## LuBiO3 in C2/c, Cl on O's site, site 8f at 0.17 0.46 0.37, in the growth that favours it most
r2SCAN with HSE06 band edges results
charge-state +1 formation energy (E_F at the VB maximum): -0.40 eV
charge-state 0 formation energy (E_F at the VB maximum): 2.81 eV
charge-state -1 formation energy (E_F at the VB maximum): 6.51 eV

## (101) stannite copper cadmium germanium selenide surface, terminated by a half-occupied layer of Cd, with Se beneath
r2SCAN results
avg. surface energy γ_s: 0.49 J/m2
directionally averaged mean tensile surface stress f: -0.2 N/m

## Y3Mg2TiS8 in R-3m, (0001) surface, ending in half a plane of Ti over Mg
r2SCAN results
electron work function: 4.3 eV

## CdIn4As4S in R3m, point defect F_{S}
r2SCAN+rVV10 with HSE06 band edges results
(0/+1) donor level above the valence band: 0.47 eV
(0/+1) donor level below the conduction band: 0.00 eV

## MgNi3B2 in P6422, dilute Bi solute
r2SCAN results
remark: it replaces Mg
E_sol at the solubility limit: 2.01 eV
change in volume on solute incorporation: 8.0 Å³ per solute atom

## (010) Co5Si surface in Pmmn, terminated by a half-occupied layer of CoSi, with 2 Co beneath
r2SCAN results
directionally averaged tensile surface stress: 2.6 N/m

## Cu4SnP10 in R3m, small electron polaron
r2SCAN results
remark: no self-trapped carrier was found
stabilisation energy of the self-trapped state: 0.00 eV

## zinc-blende GaP in F-43m, interstitial Ga
HSE06 results
remark: further charges may be stable
photoluminescence linewidth at 300 K for recombination of a conduction-band electron with the defect in charge state +2: 0.19 eV

## trigonal Te in P3121, (11-20) surface, ending in Te over 2 Te, from the bulk band edges
r2SCAN+rVV10 results
E_vac − E_CBM: 4.5 eV
measured: Te (P3121): electron affinity 4.6 eV

## Ca5Si2O8(CO3) in P2_1/c, point defect Li_{Ca}, crystallographic site 4e at (0.33, 0.01, 0.13), synthesis conditions most favoring the defect
r2SCAN with HSE06 band edges results
remark: further charges may be stable
charge-state 0 formation energy (E_F at the VB maximum): 1.69 eV
charge-state -1 formation energy (E_F at the VB maximum): 2.84 eV

## (110) LuZrSb surface in I4/mmm, LuSb-terminated, with Zr beneath
r2SCAN results
electron work function: 3.6 eV

## Ba3Mn0.5V1.5O8 in R-3m, random alloy
r2SCAN+U results
formation enthalpy: -2.9 eV/atom

## cadmium oxide in Fm-3m
r2SCAN results
cell volume per atom: 13 Å^3/atom
measured: volume 12.94 Å³/atom (diffraction)

## (110) LaPd surface in Cmcm, Pd-terminated, with La beneath
r2SCAN results
perpendicular relaxation of the outermost palladium atoms away from the slab's central plane: -0.36 Å

## (103) Ag3InAl2Se6 surface in I-4, terminated by 3 Se, with In2Al beneath, from the bulk band edges
r2SCAN+rVV10 results
ionization potential: 5.9 eV

## (001) ZnInVF6 surface in C2, terminated by a half-occupied layer of In, with 3 F beneath
r2SCAN+U results
directionally averaged tensile surface stress: 0.2 N/m

## magnesium silicon phosphide in Pna2_1, point defect v_{P}, on the 4a site, fractional coordinates 0.1, 0.15, 0.4
DD-RSH-CAM results
remark: further charges may be stable
(-1/0) acceptor level above the valence band: 1.64 eV
(-1/0) acceptor level below the conduction band: 1.08 eV

## Sr2Bi2O7 in Imma, point defect O_{i}, chemical potential limit: equilibrium with host decomposition phases
r2SCAN with HSE06 band edges results
charge-state +2 formation energy (E_F at the VB maximum): 0.28 eV
charge-state +1 formation energy (E_F at the VB maximum): 0.57 eV
charge-state 0 formation energy (E_F at the VB maximum): 1.60 eV

## silver monofluorophosphate in C2/c, point defect N_{O}, frac. coords [0.18, 0.34, 0.32], Wyckoff symbol 8f
HSE06 results
(-1/0) acceptor level above the valence band: 1.37 eV
(-1/0) acceptor level below the conduction band: 1.31 eV

## zinc-blende ZnSe in F-43m, interstitial Ni (Ni_{i}) diffusion, neutral
HSE06 results
E_m (3D): 0.50 eV

## zinc-blende gallium arsenide in F-43m, C_{As}–v_{Ga} pair
HSE06 results
remark: C_As–v_Ga(0) can rearrange into a lower defect; the host may rearrange around C_As–v_Ga(0); C_As–v_Ga can rearrange into a lower defect; shallow levels aren't counted
upper limit of the stable charge-state range: 0 e

## PrCu3Ru4O12 in Im-3, (110) surface, ending in 2 O over O
r2SCAN results
electron work function: 4.6 eV

## CePd2Si2 in I4/mmm, isolated La solute atom
r2SCAN results
remark: it replaces Ce; with a chemical potential of -2.6 eV for the replaced atom
solution energy relative to the elemental solute: -2.66 eV

## monoclinic zinc metasilicate pyroxene, point defect Zn_{i}
HSE06 results
remark: further charges may be stable
(0/+2) transition level above the valence band: 4.60 eV
(0/+2) transition level below the conduction band: 0.94 eV

## (010) La2Fe2S5 surface in Cmc2_1, FeS2-terminated, with S beneath
r2SCAN results
local moment on the iron atoms nearest the surface: 3.37 μ_B

## tellurite (tellurium dioxide), point defect Cl_{O}, 8c position, (x, y, z) = (0.21, 0.08, 0.67)
r2SCAN+rVV10 with HSE06 band edges results
luminescence band width at 300 K for capture of a hole by the defect with charge -1: 0.53 eV

## calcium metagermanate perovskite in Pnma, point defect N_{O}, Wyckoff 8d, x = 0.21, y = 0.54, z = 0.71
r2SCAN with HSE06 band edges results
number of unpaired spins in charge state +1: 2
number of unpaired spins in charge state 0: 1
number of unpaired spins in charge state -1: 0.00

## MgBeO2 in Pna2_1, point defect Al_{Be}
DD-RSH-CAM results
(-1/+1) transition level above the valence band: 8.20 eV
(-1/+1) transition level below the conduction band: 0.50 eV

## (100) CsLaP4O12 surface in P2_1, O-terminated, with a half-occupied layer of O and PO beneath, from the bulk band edges
r2SCAN results
ionization potential: 8.4 eV

## (010) lanthanum yttrium oxide surface in Imma, terminated by a half-occupied layer of LaO, with O beneath, from the bulk band edges
r2SCAN results
ionization potential: 3.6 eV

## (010) SmMoO4F surface in P2_1/c, O-terminated, with O beneath, from the bulk band edges
r2SCAN results
remark: 4f levels left out
ionization potential: 9.1 eV

## (001) YWN3 surface in P2_1/m, N-terminated, with W beneath, from the bulk band edges
HSE06 results
ionization potential: 6.6 eV